CaPdAl6 [P4/mmm] (-2.4% biaxial strain in the (001) plane, other dimensions held) was studied in HISS, where its lowest zone-center optical phonon frequency (negative if imaginary) equals 123.4 cm^-1.
Within LDA, ordered Sn₀.₆₂₅Si₀.₃₇₅ [Cm] is found to have a calculated energy band gap of 0.17 eV.
La₆Sb₃Se₂S [C2/m] was studied in LDA, where its calculated energy band gap equals 0.00 eV.
chalcopyrite-type zinc silicon diphosphide (uniaxial ε_[110] = -3%, ε_⊥ = 0) was studied in r2SCAN, where its static dielectric constant κ equals 11.1. Experimentally, unstrained ZnSiP2 (I-42d) has a static permittivity of 11.52 (average over crystal directions).
TiS2 [C2/m] was studied in r2SCAN+D3(BJ), where its volume per atom equals 18.8 Å3/atom. In the lab, TiS2 (P-3m1) shows a volume of 18.96 Å³/atom (diffraction).
MoV₂O₈ [Cmm2] (uniaxial [010] strain of -0.75%) was studied in PBEsol (remark: without LO-TO splitting), where its maximum zone-center phonon frequency (no LO-TO splitting) equals 976 cm^-1.
ZrSi₂C₃ [Imm2] was studied in r2SCAN, where its heat of formation equals -0.18 eV per atom.
ordered Sc₀.₅In₀.₂₅Al₀.₂₅N [C2/m] was studied in r2SCAN (remark: doubtful), where its conduction-band effective mass equals 0.63 m0.
SnZrTiS₆ [Cm] was studied in LDA (remark: doubtful: it includes the strain energy of another functional's geometry), where its heat of formation equals -1.15 eV per atom.
Within SCAN+rVV10, Zn₂TaTi [P4/mmm] is found to have a total magnetic moment per atom of 0.23 μ_B/atom.
Y₃MgCa₂Te₃Se₃ [Cm] was studied in MACE-MPA-0 (machine-learned potential), where its bulk modulus equals 50 GPa.
cadmium metastannate (CdSnO₃) [Cmcm] was studied in AM05, where its volume per atom equals 12.1 Å3/atom.
PtSn₂Zr₂S₁₀ [P3̄m1] was studied in HSE06, where its calculated energy band gap equals 1.35 eV.
Within r2SCAN, B₃P₂Sb [P3m1] is found to have a volume per atom of 13.8 Å3/atom.
Zn₆Te₅O [Pm] was studied in SevenNet-0 (machine-learned potential), where its heat of formation equals -0.53 eV per atom.
NiMoAl₂ [Cmmm] was studied in SG4, where its volume per atom equals 13.3 Å3/atom.